First-principles data

At the DFT (LDA) level, BaSrTa2O6 (P4/mmm) shows a V/N of 13.0 Å³/atom.
According to DFT (r2SCAN), AlGaSb6Y4 (Pm, #6) has a V/N of 30.3 Å³/atom.
At the PET-MAD-S 1.6 (machine-learned potential) level, CaGa4O7 (C2/c, #15) shows a V/N of 13.5 Å³/atom. As measured, it has a volume of 13.36 Å³/atom (diffraction).
At the CHGNet 0.3.0 (machine-learned potential) level, Nd2CoO4 (I4/mmm) shows a V/N of 13.3 Å³/atom.
At the DFT-PBE level, zinc-blende ZnSe (F-43m) shows a V/N of 23.8 Å³/atom. In experiments on it, the volume is 22.55 Å³/atom (diffraction).
At the r2SCAN+D3(BJ) level, MoReS8W2 (P-6m2, #187) shows a V/N of 17.9 Å³/atom.
At the MACE-MPA-0+D3(BJ) (machine-learned potential) level, WMoS3Te (P3m1) (+0.8% biaxial strain in the (0001) plane) shows a V/N of 19.4 Å³/atom.
At the DFT-PBE level, Co9ErSi2 (I4_1/amd, #141) shows a V/N of 12.1 Å³/atom.
According to DFT (r2SCAN), rock-salt LaAs (Fm-3m) has a V/N of 29.8 Å³/atom. As measured, LaAs (Fm-3m) has a volume of 28.72 Å³/atom (diffraction).
At the PBE+U level, NaLiV4O8 (P-1) shows a V/N of 11.4 Å³/atom.
At the DFT-PBEsol level, Bi2GeS2Te2 (I-4m2, #119) (pressurized to 6 GPa) shows a V/N of 26.3 Å³/atom.
According to PET-OMat-S+D3(BJ) (machine-learned potential), CsHgBr3 (P63mc) has a V/N of 35.5 Å³/atom. In experiments on CsHgBr3 (P32), the volume is 37.04 Å³/atom (296 K, diffraction).
At the DFT (r2SCAN) level, rock-salt InAs (Fm-3m) shows a V/N of 22.9 Å³/atom. Measurements on InAs (F-43m) find a volume of 27.79 Å³/atom (diffraction).
According to DFT-PBE, beta-LaSc3B4O12 (R32) has a V/N of 11.4 Å³/atom. Measurements on LaSc3B4O12 (Cc) find a volume of 11.10 Å³/atom (diffraction).
At the MACE-MPA-0 (machine-learned potential) level, LiNbO2 (P6_3/mmc, #194) (under biaxial strain of +0.5% in the (0001) plane) shows a V/N of 10.2 Å³/atom. In the lab, unstrained LiNbO2 (P63/mmc) shows a volume of 9.66 Å³/atom (diffraction).
According to DFT-PBE, CoNi2Sn6 (P-3m1, #164) has a V/N of 20.5 Å³/atom.